r2SCAN predicts that Zn2Si5O12 (P21, No. 4) has a high-frequency dielectric constant of 2.45, a wavenumber of the lowest optical phonon at the Γ point of 57 cm-1 and a wavenumber of the highest vibrational mode at the Brillouin zone center with TO–LO splitting of 1225 cm-1.
In the lab, YNbO4 (C2/c) shows a volume of 12.36 Å³/atom (diffraction). r2SCAN+rVV10 gives monoclinic yttrium niobate a volume per atom of 12 Å³ per atom.
r2SCAN predicts that Ca2PtO4 (P-62m, No. 189) has a magnetic moment of 0.0 μB/atom.
r2SCAN, from the optical spectrum gives Sc17Ti18N36 (I-4m2, No. 119) (wavelength: 633, thickness: 10) a free-carrier plasma energy of 3.44 eV.
r2SCAN, from the optical spectrum predicts that Mg2Hg (P4/nmm, No. 129) has a free-carrier plasma energy of 7.48 eV.
r2SCAN gives Pt5InAs (P4/mmm, No. 123) an E_form of -0.4 eV atom⁻¹.
r2SCAN with the gap of HSE06, with independent particles predicts that PtPS (Pbcn, No. 60) has a k (film, λ = 248 nm) of 1.97 and a film RI at 248 nm of 2.87.
r2SCAN+rVV10 predicts that LuNbO3 (Pnma) has a volume per atom of 12 Å³ per atom.
r2SCAN predicts that Ca5SnBr4 (I4/m) has a spin polarization of the current (negative for minority spin) of 0.00 %, an ωp,min over all directions of 2.82 eV, a largest plasma energy ħω_p along any direction of 3.36 eV, a ρλ product of 25.9 10⁻¹⁶ Ω m², a resistivity × electron MFP, best axis of 20.7 10⁻¹⁶ Ω m² and a resistivity scaling figure of merit ρ0 × λ (worst axis) of 29.6 10⁻¹⁶ Ω m².
Measurements on MnPtSb (F-43m) find a saturation moment per atom of 1.38 μB (C1b, 0 K, slowly cooled from 850 C, ordered). r2SCAN gives half-Heusler MnPtSb a magnetic moment of 1.4 μB/atom.
r2SCAN+rVV10 predicts that chalcopyrite LiInTe2 (I-42d) has a volume per atom of 33 Å³ per atom.
Meep, on r2SCAN with the gap of HSE06 predicts that Ga2Al3SI9 (P1, No. 1) has an extinction ratio of the wire-grid polariser at a wavelength of 193 nm of 51.2 dB and a transmission of the wire grid at 193 nm of 28 %.
As measured, SiO2 (amorphous) has a shear modulus of 32 GPa (293 K). As measured, SiO2 (amorphous, vitreous) has a Young's modulus of 73 GPa (298 K). r2SCAN predicts that SiO2 (silica) (P6122, No. 178) has a modulus of rigidity of 33.7 GPa and an E-modulus of 92.3 GPa.
r2SCAN predicts that a (201)-oriented surface of PbTa2O6 (lead metatantalate) (Pm, No. 6) has a surface energy of 1.0 J/m².
r2SCAN+rVV10 gives ScHfTiB6 (P-6m2, No. 187) an E_form of -1.0 eV atom⁻¹.
HSE06 gives Ca4Ta6O19 (I23) a volume per atom of 14 Å³ per atom.
r2SCAN gives Mg3Bi2 (magnesium bismuthide) (I-42d, No. 122) a volume per atom of 31 Å³ per atom.
r2SCAN+rVV10 predicts that (NO)(PF6) (nitrosonium hexafluorophosphate) (I213, No. 199) has a modulus of rigidity of 12 GPa and an E-modulus of 31 GPa.
r2SCAN gives a (010)-oriented surface of Cu3Al4Si4 (Ibam, No. 72) a surface energy of 0.9 J/m².
r2SCAN gives Nb6NiSn (Pm-3, No. 200) a modulus of rigidity of 68 GPa and an E-modulus of 179 GPa.
r2SCAN+rVV10 gives InSi2P (Pmn21, No. 31) a density of 3.71 g cm⁻³ and a cohesive energy of the solid of 4.09 eV atom⁻¹.
r2SCAN gives a (110)-oriented surface of Ta2WB2 (P4/mbm, No. 127) a surface energy of 3.8 J/m².
r2SCAN predicts that SrCaN (R3m, No. 160) has a volume per atom of 27 Å³ per atom.
HSE06 gives Sc(C2H3O2)(OCN)F (P1, No. 1) a high-frequency dielectric constant of 2.22, a wavenumber of the lowest optical phonon at the Γ point of 83 cm-1 and a wavenumber of the highest vibrational mode at the Brillouin zone center with TO–LO splitting of 3193 cm-1.